Computed values

[r²SCAN] alpha-PbGe4O9: volume = 12.8 Å³ per atom [measured: volume 12.78 Å³/atom (diffraction)]
[r²SCAN] Cu2MgSn3S8 in R-3m, spin-restricted: volume = 20.3 Å³ per atom
[r²SCAN+rVV10] Bi2TeS5 in Cmcm: volume = 30.4 Å³ per atom
[HSE] La7Ta3W4O30 in R3: volume = 13.3 Å³ per atom
[r²SCAN+rVV10] AgGePS in Pca21: volume = 21.2 Å³ per atom
[r²SCAN] Zr8SnSi7O32 in I-4: volume = 10.1 Å³ per atom
[GGA-PBEsol] Zr5C3N2 in R-3m: volume = 12.4 Å³ per atom
[r²SCAN] Fe2Pd6Cu in Fmmm: volume = 14.1 Å³ per atom
[r²SCAN] NiRh2 in Immm: volume = 12.8 Å³ per atom
[r²SCAN] Mn3Ni12Sb in Im-3m: volume = 11.5 Å³ per atom
[r²SCAN+rVV10] AgMg2InS4 in Cmmm: volume = 18.7 Å³ per atom
[r²SCAN] UTaO5 in P2221: volume = 14.1 Å³ per atom
[r²SCAN] Zr5Sb4 in I4/m: volume = 27.1 Å³ per atom
[HSEsol] Mg8CdBe7Te16 in I-4: volume = 27.7 Å³ per atom
[r²SCAN] Zr2MnFe3 in R-3m: volume = 15.1 Å³ per atom
[r²SCAN] HoCuW2O8 in P2/c: volume = 12.1 Å³ per atom [measured: volume 12.17 Å³/atom (diffraction)]
[r²SCAN] Cd2PbAs4 in Pnma: volume = 27.1 Å³ per atom
[HSE] 9R-BaMnO3 in R-3m: volume = 12.9 Å³ per atom [measured: volume 12.93 Å³/atom (diffraction)]
[r²SCAN+rVV10] Bi2In3GaS9 in P21/m, spin-restricted: volume = 23.4 Å³ per atom
[r²SCAN] LaAu2 in P6/mmm: volume = 24.3 Å³ per atom
[r²SCAN+rVV10] luzonite-type InGa3As4: volume = 23.9 Å³ per atom
[r²SCAN+rVV10] rhombohedral KNbO3 in R3m: volume = 12.9 Å³ per atom [measured: KNbO3 (P4mm): volume 12.98 Å³/atom (diffraction)]
[r²SCAN+rVV10] Hg4SiSe6 in Cc: volume = 26.3 Å³ per atom [measured: volume 25.87 Å³/atom (diffraction)]
[r²SCAN] Ba3La2Ti2Nb2O15 in P-3m1: volume = 13.4 Å³ per atom
[r²SCAN+rVV10] ZrAuIn in F-43m: volume = 22.3 Å³ per atom
[r²SCAN+rVV10] Sr4PdCd3 in P4/mmm: volume = 30.1 Å³ per atom
[r²SCAN+U] Li3CoMn2O6 in C2: volume = 8.9 Å³ per atom
[r²SCAN] LiPdAu2O4 in C2/m: volume = 11.8 Å³ per atom
[HSE] BiInTe in Pnma: volume = 36.0 Å³ per atom
[r²SCAN+rVV10] Zr2GeTe in P63/mmc: volume = 23.4 Å³ per atom
[r²SCAN+rVV10] HfZn2Sn in P4/mmm: volume = 17.6 Å³ per atom
[r²SCAN] scheelite ZrGeO4: volume = 10.5 Å³ per atom [measured: volume 10.41 Å³/atom (diffraction)]